DFT results

AgZn2AlSe3S (Cm, monoclinic) | PET-MAD-S 1.6 (machine-learned potential) | volume: 23 A^3/atom
CdIr2Sn2 (P-3m1), +3% biaxial strain in the (0001) plane | PBEsol | lowest zone-center optical phonon frequency (negative if imaginary): 71.69 cm⁻¹
AuAsTe4 (C2/m), at 6 GPa | PET-OMat-S (machine-learned potential) (remark: without LO-TO splitting) | ω_max(Γ): 148 cm⁻¹
InGa2P2As (I-4m2), at 1.5 GPa | r2SCAN | volume change: -1.853 %
Sr2CdP2 (P3m1, trigonal) | PBEsol | C33: 38.04 GPa | C44: 22.90 GPa | Hill-averaged Poisson ratio: 0.257 | longitudinal sound velocity vl (polycrystalline): 4.057 km s⁻¹ | isotropic aggregate VS: 2.321 km s⁻¹ | elastic Debye temperature θD: 253.4 K
HgSnS (P21/m, monoclinic) | HSE06 | calculated band gap Eg: 0.0 eV
SnSSe (I41md), +1.5% uniaxial strain along [110] | mBJ | calculated band gap Eg: 1.4 eV; vs expt.: SnSSe (alloy, P-3m1): band gap = 1.59 eV (nanostructure, diffuse reflectance)
ordered W0.5Mo0.5Se2 (Cm, monoclinic) | HSE06+D3 | volume: 20 A^3/atom
BaZn2AgSi (I4mm) | PBEsol | ρ(300 K): 24 uOhm cm
brookite TiO2 (Pbca, orthorhombic) | rigid-ion Morse (force field) | lowest zone-center optical phonon frequency (negative if imaginary): 149.1 cm⁻¹
Ni3B (R-3c, rhombohedral) | r2SCAN | D_calc: 7.916 g/cc | mean nearest-neighbour (NN) spacing: 1.909 Å | cell parameter a: 4.543 Å | cell length c: 13.16 Å | ⟨d⟩ from the B site to its 6 NNs: 1.909 Å; vs expt.: Ni3B (Pnma): density = 8.17 g/cm³ (298 K)
NbAgCo3Ni (R3m), -0.75% biaxial strain in the (0001) plane | PBEsol | lowest zone-center optical phonon frequency (negative if imaginary): 131.2 cm⁻¹